We ran LDA on indium iron selenide (InFeSe2) (I4/mcm, tetragonal) (remark: doubtful) and found that its D_calc is 6.716 g/cm³, its average nearest-neighbor distance ⟨d_NN⟩ is 2.362 angstrom, its lattice constant a is 7.708 angstrom, its cell parameter along the c axis is 5.469 angstrom and its Fe-site bond length averaged over the 4 nearest neighbours is 2.238 angstrom.

When lithium iron antimonide (LiFeSb) (P4/nmm, tetragonal) is calculated with SCAN, the density of states within about 0.2 eV of the Fermi energy is 0.478 states/eV per atom, the spin polarization near E_F is -30.08 % and the maximum spin magnetic moment on a single atom is 2.856 μ_B.

In experiments on RbYS2 (R-3m), the band gap is 4.04 eV (doped, band edge in photoluminescence excitation). When rubidium yttrium sulfide (RbYS2) (R-3m, rhombohedral) (under biaxial strain of -1% in the (11-20) plane) is calculated with PBE, the calculated band gap E_g is 2.3 eV.

When magnesium strontium oxide (MgSrO4) (I422, tetragonal) is calculated with r²SCAN, the formation energy is -1.6 eV per atom.

We ran PBE+D3(BJ) on MgCdPI (P3m1, trigonal) and found that its average volume per atom is 31 A^3/atom.

When SnGeSi2O8 (Immm, orthorhombic) (+1.5% shear, axes [001] and [100]) is calculated with PBEsol, the lowest zone-center optical phonon frequency (negative if imaginary) is 132.3 cm^-1, the direction-averaged optical dielectric constant is 3.995 and the n_∞ (orientational average) is 1.999.

When In3P2Sb (P3m1, trigonal) is calculated with LDA+SOC (remark: doubtful: it includes the strain energy of another functional's geometry), the formation energy is -0.1 eV per atom.

We ran GFN1-xTB (tight binding) on tungsten molybdenum rhenium sulfide (W2MoReS8) (Pmm2, orthorhombic) (-0.75% uniaxial deformation along [100]) (remark: doubtful: it relaxed to a cell whose proportions differ from the given one's by over 8%) and found that its average volume per atom is 17 A^3/atom.